Calculated properties

- wolframite nickel tungstate, (001) in-plane biaxial strain of +2%, no out-of-plane cell relaxation: DFT (PBEsol) (remark: not the ground state; without LO-TO splitting) highest zone-center phonon frequency 808 cm⁻¹ [expt.: unstrained NiWO4 (wolframite, monoclinic, P2/c): highest zone-centre phonon 891 cm⁻¹ (powder, Raman)]
- K₂TaSCl₅ [I4mm, tetragonal]: PET-MAD-S 1.6+D3(BJ) (machine-learned potential) (remark: without LO-TO splitting) highest zone-center phonon frequency 480 cm⁻¹
- Rb₂CAs₂ [C2/m, monoclinic]: PET-OMat-S (machine-learned potential) (remark: without LO-TO splitting) highest zone-center phonon frequency 1094 cm⁻¹
- vulcanite copper monotelluride, biaxially strained by +1.5% in the (001) plane: r²SCAN+D3(BJ) (remark: without LO-TO splitting) highest zone-center phonon frequency 199 cm⁻¹
- AuC₄N₃ [Ima2, orthorhombic]: PET-OMat-S+D3(BJ) (machine-learned potential) (remark: without LO-TO splitting) highest zone-center phonon frequency 2302 cm⁻¹
- ordered Sr₀.₇₅Ca₀.₂₅H₂ [I4/mmm, tetragonal]: DFT (PBEsol) (remark: without LO-TO splitting) highest zone-center phonon frequency 1021 cm⁻¹
- BeCd3Se2Te2 [Pmm2], on the lattice of BeMg3Se2Te2: hybrid DFT (HSE06) (remark: without LO-TO splitting) highest zone-center phonon frequency 464 cm⁻¹
- Nb₂Zn [I4/mcm, tetragonal]: BEEF-vdW (remark: without LO-TO splitting) highest zone-center phonon frequency 281 cm⁻¹
- kesterite CuAgZnSnS₄: DFT (PBEsol) (remark: without LO-TO splitting) highest zone-center phonon frequency 329 cm⁻¹
- Y₃Au₂In [P4/mmm, tetragonal], biaxially strained by -1% in the (100) plane: DFT (r2SCAN) (remark: without LO-TO splitting) highest zone-center phonon frequency 171 cm⁻¹
- ScMoN₃ [Ama2, orthorhombic]: hybrid DFT (HSE06) (remark: without LO-TO splitting) highest zone-center phonon frequency 959 cm⁻¹
- Li₂TiN₂ [P3̄m1, trigonal], +2.4% [11̄00] uniaxial strain: r²SCAN+D3(BJ)-ATM (remark: without LO-TO splitting) highest zone-center phonon frequency 693 cm⁻¹
- LaPtBi2 [P4/nmm]: hybrid DFT (HSE06) (remark: without LO-TO splitting) highest zone-center phonon frequency 128 cm⁻¹
- LiInS2 [I41/amd]: DFT (PBEsol) (remark: without LO-TO splitting) highest zone-center phonon frequency 307 cm⁻¹ [expt.: LiInS2 (Pna21): highest zone-centre phonon 400.4 cm⁻¹ (single crystal, polarized infrared reflectivity fit)]
- gamma′-TiCo₃, (001) in-plane biaxial strain of +1.5%, no out-of-plane cell relaxation: DFT (r2SCAN) (remark: doubtful; without LO-TO splitting) highest zone-center phonon frequency 286 cm⁻¹
- InAl₂P₃ [Immm, orthorhombic]: DFT (LDA) (remark: without LO-TO splitting) highest zone-center phonon frequency 330 cm⁻¹
- SbI₃Br₂Cl₆ [P1̄, triclinic]: HSE06+D3(BJ) (remark: without LO-TO splitting) highest zone-center phonon frequency 370 cm⁻¹
- Cd₄HgS₃Se₂ [Imm2, orthorhombic]: Stillinger-Weber (force field) (remark: without LO-TO splitting) highest zone-center phonon frequency 360 cm⁻¹
- TiNbRu6 [P4/mmm]: DFT (PBEsol) (remark: without LO-TO splitting) highest zone-center phonon frequency 237 cm⁻¹
- α-arsenic telluride, (001) in-plane biaxial strain of +2%, no out-of-plane cell relaxation: PET-MAD-S 1.6+D3(BJ) (machine-learned potential) (remark: without LO-TO splitting) highest zone-center phonon frequency 197 cm⁻¹ [expt.: unstrained As2Te3 (alpha, monoclinic, C2/m): highest zone-centre phonon 200 cm⁻¹ (powder, 300 K, Raman spectroscopy)]
- Ta₃WCo₂ [Fmm2, orthorhombic], (001) in-plane biaxial strain of +1.5%, no out-of-plane cell relaxation: hybrid DFT (HSE06) (remark: without LO-TO splitting) highest zone-center phonon frequency 339 cm⁻¹
- InGa₃PSb₃ [P3m1, trigonal]: PET-MAD-S 1.6 (machine-learned potential) (remark: without LO-TO splitting) highest zone-center phonon frequency 339 cm⁻¹
- Al3GaSb2Bi2 [Fmm2]: CAM-B3LYP+SOC (remark: without LO-TO splitting) highest zone-center phonon frequency 330 cm⁻¹
- chromium disilicide [Fddd, orthorhombic]: PET-OMat-S (machine-learned potential) (remark: without LO-TO splitting) highest zone-center phonon frequency 489 cm⁻¹ [expt.: CrSi2 (P6422): highest zone-centre phonon 456 cm⁻¹ (single crystal, 295 K, circularly polarised Raman)]